Computed values

- Zr₂In₅Te₂ in I4/mmm, No. 139: r²SCAN+rVV10 energy of formation -0.5 eV per atom
- HfNb₃₁Ge₁₅B in Cm, No. 8: r2SCAN energy of formation -0.5 eV per atom
- layered alpha-lithium metaaluminate: r2SCAN energy of formation -3.0 eV per atom [observed: LiAlO2 (P41212): formation enthalpy -1190 kJ/mol, or -3.08 eV/atom (298 K, Kubaschewski's thermochemical tables)]
- Fe₂PtGe in P4/mmm, No. 123: r2SCAN energy of formation -0.2 eV per atom
- La2Y5Hf6N15 in Cm: r2SCAN energy of formation -1.9 eV per atom
- ZnGaON in R3m, No. 160: r²SCAN+rVV10 energy of formation -1.2 eV per atom
- Be₁₅PtSe₁₆ in C2/m, No. 12: r²SCANh energy of formation -0.4 eV per atom
- KPdVO₄ in P-1, No. 2: r²SCAN+rVV10 energy of formation -1.9 eV per atom